Compound & Space group & System & Method & Remark & Result & lab value \\
\hline
w-BN & P63mc & - & PBEsol & - & shear modulus (VRH average) 389.6 GPa; E_Hill 875.0 GPa; energy relative to zinc blende 17.02 meV atom⁻¹; isotropic Poisson ratio (VRH) 0.123; Vickers hardness H_V from an empirical formula 58.82 GPa & Knoop hardness 3400 kgf/mm² (wurtzite); BN (cubic, F-43m): shear modulus 405 GPa (polycrystal, 298 K), Poisson's ratio 0.121 (298 K, isotropic aggregate average from single-crystal elastic constants); BN (hexagonal, P63/mmc): Young's modulus 85.22 GPa (ceramic, 297 K, hot-pressed, 97% BN, parallel to molding pressure) \\
Al2BP3 & Imm2 & - & PET-OMAD-S (machine-learned potential) & - & bulk modulus B_0 100 GPa & - \\
AlBNP & P3m1 & +1% [11-20] uniaxial strain & PBEsol & doubtful & CBM effective mass 0.42 mₑ & - \\
ZnO & F-43m & at 6 GPa & PET-OMAD-S (machine-learned potential) & without LO-TO splitting & maximum zone-center phonon frequency (no LO-TO splitting) 412 cm-1 & ZnO (P63mc) at ambient pressure: highest zone-centre phonon 551.7 cm⁻¹ (single crystal, 10 K, inelastic neutron scattering) \\